First-principles data

Calculations on ordered Sn1.5Ge3.5C (space group Cm, no. 8) with r²SCAN yield a calculated VBM–CBM gap of 0.00 eV.

With r²SCAN, we obtain for ordered Sn0.25Si0.25Ge0.5O2 (space group C2/m, no. 12) (C2/m order with 67% unlike pairs) a crystallographic density Dx of 6.072 g/cc and a mean distance to the closest neighbouring atom of 1.841 Å.

Calculations on lanthanum titanium trioxide (space group P3m1, no. 156) with rSCAN yield a magnetic moment of 0.20 μB per atom. When LaTiO3 (phase not stated) is measured, the saturation moment per atom is 0.0014 μB (polycrystal, 4.2 K, weak ferromagnet, approximate value).

With SCAN, we obtain for Mn6PtAl2 (space group P-62m, no. 189) (at 10 GPa) (remark: doubtful) a DOS within ~0.2 eV of EF of 1.008 states/eV per atom.

Calculations on TaMo3 (space group Cmmm) with SevenNet-l3i5 (machine-learned potential) yield a V/N of 16.4 Å3/atom.

Calculations on calcite-type cobalt(II) carbonate (+3% uniaxial strain along [0001]) with CHGNet 0.3.0 (machine-learned potential) yield a V/N of 9.9 Å3/atom. Measurements on unstrained CoCO3 (R-3c) find a volume of 9.39 Å³/atom (diffraction).

Calculations on cubic perovskite yttrium orthoaluminate with BLYP yield an electron effective mass of 0.49 m0.

Calculations on Tl2LiInCl6 (space group P-3m1, no. 164) with PBE0 yield a calculated VBM–CBM gap of 5.65 eV.

With PBE+D3, we obtain for potassium antimonide (space group Fm-3m, no. 225) (at 2 GPa) (remark: doubtful) a hole effective mass mh* harmonically averaged over directions of 0.919 m0.

Calculations on titania-II with r²SCAN (remark: without LO-TO splitting) yield a highest optical phonon frequency at Γ of 823 cm^-1. Experiment gives TiO2 (rutile, P42/mnm) a highest zone-centre phonon of 826 cm⁻¹ (Raman).

With RPBE, we obtain for Al3PAs2 (space group I-4m2) (-0.75% uniaxial strain along [100]) a strain energy Es of 0.458 meV atom⁻¹ and a σ_uniaxial (tensile > 0) of -0.838 GPa.

Calculations on Cd3HgZnSe5 (space group Cm) with HSE yield a calculated lowest direct bandgap of 1.235 eV.

Calculations on CdB4Sn (space group Pmmm, no. 47) with GGA-PBEsol yield a ΔEf of 0.53 eV per atom.

Calculations on KNaGeF6 (space group F-43m, no. 216) (-1% biaxial strain in the (001) plane) with PET-MAD-S 1.6+D3(BJ) (machine-learned potential) yield a wavenumber of the lowest-lying optical phonon at the Brillouin zone centre (negative if imaginary) of 23.20 cm^-1.

Calculations on CsScCl4 (space group P42/nmc) (+2% biaxial strain in the (001) plane, other dimensions held) with rev-vdW-DF2 yield a calculated lowest direct bandgap of 4.593 eV.

Calculations on FePtPd3Ni3 (space group P-4m2, no. 115) (+2.25% shear strain between [001] and [100]) with GGA-PBE yield a DOS within ~0.2 eV of EF of 1.253 states/eV per atom, a near-EF spin polarization of -68.07 %, a maximum local spin moment of 3.149 μ_B, a strain energy Es of 1.809 meV atom⁻¹ and a shear stress τ of 1.930 GPa.